DFT results

## NbTi3O8 (space group C2/m, no. 12), +1.2% biaxial strain in the (001) plane
PBEsol results
strain energy Es: 2.904 meV atom⁻¹
mean in-plane stress σ∥ (positive = tensile): 3.598 GPa

## VMoN2 (space group P4/mmm, no. 123)
WC results
calculated VBM–CBM gap: 0.00 eV

## HfTiO2 (space group P-6, no. 174)
TPSS results
DOS near EF (about ±0.4 eV): 0.164 states/eV per atom

## PbRuO3 (space group Pm-3m, no. 221), at 10 GPa
HSE06 results
calculated VBM–CBM gap: 0.00 eV

## hcp Al (space group P63/mmc)
r2SCAN results
elastic constant C13: 59.23 GPa
elastic constant C33: 143.5 GPa
elastic constant C44: 20.41 GPa

## InAlAs2 (space group P-6m2, no. 187)
PW91 results
enthalpy of formation: -0.08 eV atom⁻¹

## rock-salt GaN (space group Fm-3m)
HSE06@PBE results
calculated Eg^dir: 3.386 eV
observed: GaN (P63mc): band gap = 3.4 eV (bulk)

## In2AlGaO6 (space group Cm, no. 8), +0.75% biaxial strain in the (001) plane
PBE0@PBE results
calculated Eg^dir: 4.508 eV

## Sc5In3N8 (space group Pmm2), +2.4% uniaxial strain along [010]
B3LYP results
calculated Eg^dir: 2.530 eV

## TaWTe4 (space group P-6m2, no. 187), +1.5% shear strain between [1-100] and [0001]
LDA results
DOS near EF (about ±0.2 eV): 0.532 states/eV per atom

## calcite-type NiCO3, spins alternating (10-10) planes
WC results
volume: 8.7 Å³/atom
observed: NiCO3 (R-3c): volume = 9.05 Å³/atom (diffraction)

## K4ZnP2 (space group R-3m, no. 166), +1% biaxial strain in the (0001) plane
revPBE results
strain energy Es: 1.069 meV atom⁻¹
mean in-plane stress σ∥ (positive = tensile): 0.458 GPa

## Sb2Te3, atomically thin sheet, -1% biaxial strain in its plane
HSE06@PBE results
calculated Eg^dir: 1.271 eV

## TiCr3Al2C2 (space group P3m1, no. 156)
PBE results
DOS near EF (about ±0.2 eV): 0.598 states/eV per atom

## MnFePtCo5 (space group Pmmm)
PBEsol results
magnetic moment: 1.76 μ_B/atom

## cubic BaSnO3, +1% uniaxial strain along [111]
PBE0@PBE results
calculated Eg^dir: 3.631 eV
observed: unstrained BaSnO3 (cubic perovskite, Pm-3m): smallest direct gap = 3.5 eV (approximate)

## GaSc3N4 (space group Pm, no. 6)
r2SCAN results
harmonic average of the effective mass of holes over crystal directions: 0.417 m_0

## GaAlNP (space group Pmm2), +1% biaxial strain in the (001) plane
PBE results
cell length a: 3.545 Å
cell length b: 3.609 Å
lattice constant c: 4.895 Å
mass per unit volume: 3.757 g/cm³
average nearest-neighbor distance ⟨dNN⟩: 2.091 Å
distance from phosphorus to the closest atom in its first coordination shell: 2.296 Å

## Ge2BiSb3Se8 (space group C222, no. 21)
MACE-MPA-0 (machine-learned potential) results
volume: 27.1 Å³/atom

## Ga2NP (space group P3m1, no. 156), P3m1 order with 38% unlike pairs
PET-OMat-S (machine-learned potential) results
energy relative to the P3m1 ordering with 25% unlike pairs: 9.316 meV atom⁻¹

## Cd5HgSe2Te4 (space group P3m1, no. 156)
PBE results
remark: doubtful
G_Hill: 11.18 GPa
Hill-averaged Young's modulus: 30.49 GPa
elastic constant C11: 51.79 GPa
elastic constant C12: 34.67 GPa
elastic constant C13: 24.72 GPa
elastic constant C33: 64.63 GPa

## Ti3Mo3C2N4 (space group P-3m1), on the lattice of Hf3Mo3C2N4
r2SCAN results
average nearest-neighbor distance ⟨dNN⟩: 2.234 Å
average distance from the Ti site to its 6 nearest neighbors: 2.249 Å

## Gd2Co7-type La2Ni7, -1% biaxial strain in the (0001) plane
PBE results
DOS near EF (about ±0.4 eV): 0.927 states/eV per atom

## AlB5P6 (space group Cm, no. 8)
HSE06@PBE results
calculated Eg^dir: 2.221 eV

## B2 AlRu
SCAN results
volume: 13.0 Å³/atom
observed: volume = 13.39 Å³/atom (diffraction)

## Si7C3Ge4 (space group R3m, no. 160), -3% biaxial strain in the (0001) plane
PBE results
DOS near EF (about ±0.4 eV): 0.192 states/eV per atom
mean in-plane stress σ∥ (positive = tensile): -4.380 GPa

## TaNbC2 (space group P-6m2), on the lattice of TaNbN2
PBEsol results
lowest ω_opt(Γ) (< 0 if imaginary): 152.6 cm⁻¹

## GeSi9 (space group I-4m2, no. 119)
PET-OMAD-S (machine-learned potential) results
B0: 86 GPa

## Na3LiI4 (space group P-43m, no. 215)
PBE results
calculated Eg^dir: 3.906 eV

## C11b NbSi2 (space group I4/mmm, no. 139)
PBE results
DOS near EF (about ±0.2 eV): 0.318 states/eV per atom
mean magnitude of the group velocity on the Fermi surface: 6.632 10⁵ m/s

## rutile SnO2
LDA results
elastic constant C33: 428.6 GPa
elastic constant C44: 93.80 GPa
isotropic Poisson ratio (VRH): 0.307
observed: C33 = 449.6 GPa (cassiterite (rutile structure), 298 K), C44 = 103.1 GPa (cassiterite (rutile structure), 298 K), Poisson's ratio = 0.291 (polycrystal, 293 K)

## CuCrPbO4 (space group C2/m, no. 12)
PBE+U results
volume: 14.1 Å³/atom